Computed values

In the lab, NbRh (P4/mmm) at ambient pressure shows a volume of 15.38 Å³/atom (diffraction). At the HSE level, NbRh in P2/m (external pressure of 12 GPa) shows a volume per atom of 14.8 Å³ per atom.
At the HSE06+D3(BJ) level, Nb3TeSe8 in C2/m shows an E_f of -0.62 eV/atom.
According to r²SCAN, HfZrGa in P4/nmm has a lowest optical phonon frequency at Γ (imaginary shown as negative) of 73.87 cm-1.
According to r²SCAN+D3(BJ)+SOC, Ta5Ru in C2/m has a volume per atom of 16.9 Å³ per atom.
At the r²SCAN+SOC level, MgMnCo2 in P4/mmm shows a N(E) within ~0.2 eV of E_F of 0.868 states/eV per atom, a maximum local spin moment of 2.636 μB and a maximum absolute site-resolved orbital moment m_orb of 0.023 μB.
According to LDA, InGa6As4Sb3 in Cm has a calculated E_g of 0.00 eV.
According to HSE, Co4MnFe3 in Im-3m has a B_0 of 159 GPa.
At the r²SCAN level, BeMn2O3 in Imm2 (in the unit cell of BeZn2O3) shows a lowest optical phonon frequency at Γ (imaginary shown as negative) of 85.97 cm-1.
According to GGA-PBEsol, cadmium pyrovanadate in C2/m has an E_f of -1.99 eV/atom.
At the r²SCAN level, CsSnTe2S in P1 shows a static k value of 15.2.
At the SevenNet-0 (machine-learned potential) level, YSc3Ag4 in P4/mmm shows a B_0 of 69 GPa.
At the r²SCAN level, PdPt2Te3Se3 in R3 shows an E_f of -0.39 eV/atom.